Calculated properties

Q: What does r2SCAN+rVV10 give for the (20-1) surface of CsSmW2O8 in C2/c?
A: The surface energy is 0.90 J/m2.

Task: estimate the r2SCAN+rVV10 result for Ag7 Se1 Tl1 in P4/nmm.
Answer: volume 19.5 Å³/atom

Task: estimate the Boltzmann equation in r2SCAN result for Cs4 Ga2 Sn1 Te8 Zn1 in Cc (temperature: 300).
Answer: mean lattice thermal conductivity in r2SCAN at 300 K 0.25 W/(m K), lattice thermal conductivity in its worst direction at 300 K by the Boltzmann equation in r2SCAN 0.16 W/(m K), ratio of the best direction's lattice thermal conductivity to the worst's at 300 K by the Boltzmann equation in r2SCAN 1.82, mean width of the phonons, as a share of their frequency, at 300 K by the Boltzmann equation in r2SCAN 6.57 % and share of the lattice thermal conductivity that is tunnelling between modes at 300 K by the Boltzmann equation in r2SCAN 45.51 %

Task: estimate the hybrid DFT (HSE06) result for Al1 Li1 Sn3 in P-4m2.
Answer: computed band gap 0.00 eV

Q: What does DFT (r2SCAN) give for CsYZnTe3 in Cmcm?
A: The density is 5.02 g/cm³, the energy above competing phases is -22 meV/atom and the cohesive energy is 3.50 eV/atom.
When it is measured, the density is 5.229 g/cm³ (orthorhombic, 153 K, X-ray density).

Q: What does r2SCAN+rVV10 give for rubidium hyperoxide in I4/mmm?
A: The volume is 19.3 Å³/atom.
When it is measured, the volume is 21.23 Å³/atom (diffraction).

Q: What does DFT (r2SCAN) give for Ge3 Ir4 La1 P9 in R3?
A: The volume is 16.4 Å³/atom.

Q: What does hybrid DFT (HSE06) give for Sr2HgAs2 in Cmc21?
A: The computed least direct gap is 0.70 eV.

Task: estimate the r2SCAN+U result for O12 Si2 W3 in C2/c (temperature: 300).
Answer: share of the heat-carrying phonons' scattering that is by four-phonon collisions at 300 K by the Boltzmann equation in r2SCAN+U 29.3 % and free path beyond which half of the heat is carried at 300 K by the Boltzmann equation in r2SCAN+U 4.8 nm

Q: What does DFT (PBEsol) give for C3 Sc1 W2 in P6$_{3}$/mmc?
A: The volume is 10.6 Å³/atom.

Q: What does DFT (PBEsol) give for Mo3 N1 O3 in P6$_{3}$/m?
A: The shear modulus is 100 GPa and the Young's modulus is 256 GPa.

Q: What does DFT (r2SCAN) give for Hf1 O3 Sn1 in R3m?
A: The net magnetic moment is 0.00 μB/atom.

Q: What does r2SCAN+U give for Cr2 Nb1 O14 Sb1 Y4 in C2?
A: The density is 5.63 g/cm³ and the energy above competing phases is 11 meV/atom.

Task: estimate the GW (G0W0@r2SCAN) result for Cd1 Li5 Nb1 Rh4 Sc4 Sn5 in I-4 (start: r²SCAN).
Answer: computed band gap 1.03 eV

Task: estimate the HSE06 with independent particles, at long wavelengths result for ZnGa2Te4 in I-42m (wavelength: 193).
Answer: long-wave refractive index by independent particles on HSE06's bands 2.88 and long-wave birefringence by independent particles on HSE06's bands 0.026

Q: What does the Boltzmann equation for a metal (on r2SCAN's electron-phonon coupling, with PBEsol's spin-orbit correction) give for Ca2 Lu3 N4 in P-3m1?
A: The mean free path of electrons at 300 K in r2SCAN, with any correction for spin-orbit coupling is 78.8 nm, the phonon-limited resistivity at 300 K in r2SCAN, with any correction for spin-orbit coupling is 9.12 μΩ cm, the resistivity at 300 K of a square wire 8 nm wide in r2SCAN, with any correction for spin-orbit coupling is 36.4 μΩ cm, the Drude lifetime of the electrons at 300 K in r2SCAN, with any correction for spin-orbit coupling is 136.3 fs, the ratio of the highest to the lowest resistivity by direction in r2SCAN, with any correction for spin-orbit coupling is 190.45 and the phonon-limited resistivity at 300 K along the best direction in r2SCAN, with any correction for spin-orbit coupling is 6.10 μΩ cm.